Compound  Space group  Theory  Remark  Result  lab value
YCuSe2  R3m  r2SCAN  -  energy of formation -1.4 eV per atom  -
Tl2HgSnSe4  I-42m  r²SCAN+rVV10  -  lowest optical vibration 25 cm⁻¹; highest vibration at Γ, with the longitudinal shift 248 cm⁻¹; frequency of Tl in step with its own copies 43 cm⁻¹  -
SrZnAl3  I4mm  r2SCAN  -  energy of formation -0.3 eV per atom  -
L21 Fe2NbAl  -  r2SCAN  -  density 7.58 g/cm³; energy above competing phases 17 meV/atom; cohesive energy 5.06 eV/atom  -
MoPt2Si3  Pmc2_1  r2SCAN  -  density 10.73 g/cm³; energy above competing phases -13 meV/atom; cohesive energy 5.81 eV/atom; states at Fermi level 0.18 per eV per atom  -
K4BeP2  R-3m  r²SCAN+rVV10  -  energy of formation -0.5 eV per atom  -
CsAg2TaSe4  Ama2  r²SCAN+rVV10  -  volume 31 Å³ per atom  -
elpasolite Cs2LiYCl6  -  r²SCAN+rVV10  -  shear modulus 15 GPa; Young's modulus 37 GPa  -
L21-Ni2TiAl  -  PBEsol, quasi-harmonic to first order  -  mean linear thermal expansion at 300 K by PBEsol 11.1 10⁻⁶/K; mean linear thermal expansion from 300 to 1000 K by PBEsol 11.9 10⁻⁶/K; mean Grüneisen parameter at 300 K by PBEsol 1.88  -
TiIn  P4/mmm  PBE  -  volume 19 Å³ per atom  -
NaLiCdSe2  P3m1  HSE06  -  calculated least direct gap 2.06 eV  -
elpasolite Cs2LiLuCl6  -  HSE06  -  calculated band gap 6.7 eV  -
Rb2HfF6  P-3m1  r²SCAN+rVV10  -  static permittivity 7  -
A15 Nb3Al  Pm-3n  r2SCAN  -  density 7.29 g/cm³; energy above competing phases 37 meV/atom; cohesive energy 5.95 eV/atom; states at Fermi level 1.65 per eV per atom  density 7.272 g/cm³ (X-ray)
Ti2SnC MAX phase  P63/mmc  PBEsol  -  ratio of the highest to the lowest resistivity by direction 2.28; phonon-limited resistivity at 300 K along the best direction 10.78 μΩ cm; resistivity at 300 K of a square wire 8 nm wide 20.7 μΩ cm; Drude lifetime of the electrons at 300 K 18.1 fs; plasma energy in PBEsol 4.52 eV; phonon-limited resistivity at 77 K by Ziman's formula 1.30 μΩ cm  -
Li2MgSiS4  Pmn2_1  strained cells' stresses (r²SCAN)  -  longitudinal modulus, as AMSET was given it 70 GPa  -
Zr2AuH2  I4/mmm  r2SCAN  -  net moment 0.0 μB per atom  -
Na2Mg(CO3)2  R-3m  r2SCAN  -  volume 11 Å³ per atom  Na2Mg(CO3)2 (R-3): volume 10.52 Å³/atom (diffraction)
K2GeF6  P-3m1  r2SCAN  without LO-TO splitting  top optical phonon 611 cm⁻¹  highest zone-centre phonon 630 cm⁻¹ (powder, Raman)
Ba2YNbO6  I4/m  HSE06  -  calculated band gap 4.6 eV  Ba2YNbO6 (Fm-3m): band gap 3.8 eV (powder, diffuse reflectance)
LiBaSb  P6_3/mmc  r2SCAN  -  calculated least direct gap 1.27 eV  -
Na2SnF6  P4_2/mnm  r²SCAN+rVV10  -  density 3.69 g/cm³; energy above competing phases -61 meV/atom; cohesive energy 4.20 eV/atom  Na2SnF6 (tetragonal): density 3.64 g/cm³
Cs3GaF6  Fm-3m  r2SCAN  -  electronic permittivity 2.24; lowest optical vibration at Γ -50 cm⁻¹; highest vibration at Γ, with the longitudinal shift 537 cm⁻¹  -
NaTaN2  R-3m  r²SCAN+rVV10  -  density 8.18 g/cm³; energy above competing phases -174 meV/atom; cohesive energy 5.93 eV/atom  -